At the revPBE level, Zn3SSe2 in Cmc21 (remark: doubtful: it includes the strain energy of another functional's geometry) shows a formation energy of -0.68 eV/atom.

According to r2SCAN, the (110) surface of YCu in Pm-3m (9.8 Å film) has a work function of 3.25 eV.

According to PBE, rhombohedral Mg4 N8 Si3 Sn1 in R3m has a volume of 11.9 Å³/atom.

According to PBEsol, rhombohedral Pb2 S1 Se1(11-20) in R-3m (t_film = 8.6 Å) has an ionization energy of 4.59 eV.

According to HSE06@PBE, a sheet of monoclinic Bi2 Sb4 Se3 Te6 in C2/m (1 layer thick) has a calculated band gap of 1.15 eV.

According to PET-OMAD-S (machine-learned potential), rhombohedral Bi1 F4 Na1(11-20) in R-3m (t_film = 4.0 Å) has a surface energy of 0.25 J/m2.

According to PBE, ω-Ti(0001) (t_film = 12.1 Å) has a density of states within about 0.2 eV of the Fermi level of 1.018 states/eV per atom.

At the PBE0@PBE level, tetragonal O2 Zr1(100) in P4_2/nmc (t_film = 3.6 Å) shows an electron affinity of 1.53 eV. In the lab, O2 Zr1 (phase not stated) shows an electron affinity of 2.07 eV.

At the LDA level, bismuth at the titanium position (site 1 of 2) in orthorhombic N5 Ti4 Zr1 in Immm (25% Bi substitution) shows a density of states within about 0.4 eV of the Fermi level of 0.389 states/eV per atom.

According to PBE, a neutral cadmium monovacancy in trigonal Cd1 Se3 Zn2 in P3m1 (24-atom supercell) (remark: doubtful: the moment doesn't fit the electron count, so bands are partly filled on this k-mesh) has a net spin moment of the cell of 0.778 μB and a largest spin moment on one atom of 0.073 μB.

According to PW91, monoclinic Al4 As1 Ga2 P2 Sb3 in Pm has a hole mass (harmonic mean over directions) of 0.182 m_e.

At the MACE-MPA-0 (machine-learned potential) level, InAlGa2O6 in R3 shows an elastic constant C44 of 72.32 GPa, a highest zone-centre vibration of the computed cell of 644.2 cm⁻¹, an energy of mixing from InGa3O6 and InAl3O6 in the R3 structure of -0.272 meV/atom, a Poisson's ratio (Hill average) of 0.307, a longitudinal speed of sound in a polycrystal of 7.013 km/s and a transverse speed of sound in a polycrystal of 3.704 km/s.

According to PBE, neutral oxygen in an interstitial position in trigonal Hf1 N2 Nb1 in P3m1 (36-atom supercell) has a density of states within about 0.4 eV of the Fermi level of 0.297 states/eV per atom.

At the PET-OMAD-S+D3(BJ) (machine-learned potential) level, monoclinic Mo3 S3 Se7 W2 in Cm shows a volume of 18.0 Å³/atom.

At the PBEsol level, a neutral La vacancy in hexagonal La2O2S in P-3m1 (30-atom cell) (remark: doubtful: the moment doesn't fit the electron count, so bands are partly filled on this k-mesh) shows a net spin moment of the cell of 2.764 μB and a largest spin moment on one atom of 0.306 μB.

At the PBE level, rhombohedral B2 Lu1 O6 Sc1 in R-3 shows a lattice constant a of 4.881 Å and a lattice constant c of 15.91 Å.

According to r2SCAN, monoclinic In1 O6 Sc3 in Pc has a formation energy of -3.32 eV/atom.

At the MACE-MPA-0 (machine-learned potential) level, a neutral tin monovacancy in trigonal Ge6 Si1 Sn1 in P3m1 (32-atom cell, chemical potentials of the pure elements) shows a formation energy of 1.15 eV.

At the r2SCAN level, nitrogen at the oxygen position (3-fold site) in M'-YTaO4 (substitution level 1/16) shows a net spin moment of the cell of 1 μB and a largest spin moment on one atom of 0.532 μB.

According to PBEsol, manganese at the iron position (site 1 of 2) in hexagonal Bi1 Fe6 Ga1 in P-6m2 (substitution level 1/18) has a density of states within about 0.4 eV of the Fermi level of 0.799 states/eV per atom, a spin polarisation near the Fermi level of -13.29 %, a net spin moment of the cell of 39.46 μB and a largest spin moment on one atom of 2.346 μB.

According to PBE+D4, monoclinic Al2 As1 In1 Sb2(010) in Cm (t_film = 6.6 Å) has an electron affinity of 4.67 eV.

According to MACE-MPA-0 (machine-learned potential), monoclinic Ga1 In2 Li3 O6 in C2/m has a shear modulus (Hill average) of 50.60 GPa, a Young's modulus (Hill average) of 128.7 GPa, a highest zone-centre vibration of the computed cell of 558.0 cm⁻¹, a Poisson's ratio (Hill average) of 0.272, a longitudinal speed of sound in a polycrystal of 5.462 km/s and a transverse speed of sound in a polycrystal of 3.059 km/s.

According to HSE06@PBE, monoclinic Al1 Ga3 O6 in Cm has a calculated band gap of 4.50 eV. In experiments on Al0.5Ga1.5O3 (alloy, monoclinic beta, C2/m), the band gap is 5.15 eV (film, XPS energy loss onset).

At the HSE06 level, cerium at the silicon position (4-fold site) in gamma-Si3N4 in Fd-3m (16.7% Ce substitution) shows a calculated widest gap near the Fermi level of 3.025 eV and a calculated gap between filled and empty levels of 3.025 eV. When undoped Si3N4 (γ, spinel, Fd-3m) is measured, the band gap is 5.05 eV.